Calculated properties

- B19 TiPd (Pmma, no. 51): PBE+D3 lattice parameter a 4.531 Å, unit-cell parameter b 2.755 Å, lattice constant c 4.827 Å; vs experimental value: a = 4.55 Å (powder, X-ray diffraction, on the paper's own axes)
- rock-salt BaTe (Fm-3m, no. 225): r2SCAN meta-GGA lattice parameter a 7.063 Å; vs experimental value: a = 6.986 Å (NaCl type)
- Eu2ZnGe2OS6 (P-421m, no. 113): B3LYP lattice parameter a 9.569 Å, lattice constant c 6.304 Å; vs experimental value: a = 9.397, c = 6.159 Å (powder XRD)
- Cs2Cd3Te4 (Ibam, no. 72): AM05 lattice parameter a 6.773 Å, unit-cell parameter b 13.268 Å, lattice constant c 15.592 Å; vs experimental value: a = 6.667, b = 13.01, c = 15.39 Å (diffraction, on the paper's own axes)
- SrSn2Se4 (Fdd2, no. 43): B3LYP (remark: it relaxed far from the starting structure) lattice parameter a 22.401 Å, unit-cell parameter b 21.592 Å, lattice constant c 16.193 Å; vs experimental value: a = 21.892, b = 21.893, c = 13.547 Å (293 K, diffraction, on the paper's own axes)
- Heusler Co2TiSn: rev-vdW-DF2 lattice parameter a 6.048 Å; vs experimental value: a = 6.066 Å (L2_1 Heusler, 300 K)
- V (Im-3m, no. 229): rev-vdW-DF2 lattice parameter a 2.974 Å; vs experimental value: a = 3.03 Å (bcc)
- monoclinic TlGaSe2: HSE06 hybrid DFT (remark: it relaxed far from the starting structure) lattice parameter a 10.904 Å, unit-cell parameter b 10.903 Å, lattice constant c 16.028 Å, lattice angle β 100.11 deg; vs experimental value: a = 10.772, b = 10.771, c = 15.636 Å (monoclinic layered, literature crystal structure, on the paper's own axes)
- LuCo3B2 (P6/mmm, no. 191): BEEF-vdW lattice parameter a 4.959 Å, lattice constant c 3.029 Å; vs experimental value: a = 4.959, c = 3.035 Å (298 K)
- Pb3BiV3O12 (Cc, no. 9): r2SCAN+rVV10 lattice parameter a 10.696 Å, unit-cell parameter b 15.119 Å, lattice constant c 9.259 Å, lattice angle β 125.28 deg
- B20 OsSi: MS2 lattice parameter a 4.733 Å; vs experimental value: a = 4.729 Å (cubic FeSi type, 300 K)
- B2 ScCu: GGA-PBEsol lattice parameter a 3.209 Å; vs experimental value: a = 3.256 Å (diffraction)
- K4Ge(P2S6)2 (C2/c, no. 15): r2SCAN0 lattice parameter a 12.342 Å, unit-cell parameter b 7.954 Å, lattice constant c 23.330 Å, lattice angle β 100.78 deg
- ErBiW2O9 (Pnma, no. 62): PBE+D3 lattice parameter a 32.053 Å, unit-cell parameter b 5.652 Å, lattice constant c 3.939 Å; vs experimental value: a = 32.112, b = 5.64, c = 3.958 Å (293 K, diffraction, on the paper's own axes)
- chalcopyrite MnGeAs2: optB88-vdW lattice parameter a 5.812 Å, lattice constant c 11.125 Å
- Heusler Ni2HfAl (Fm-3m, no. 225): rev-vdW-DF2 lattice parameter a 6.057 Å; vs experimental value: a = 6.08 Å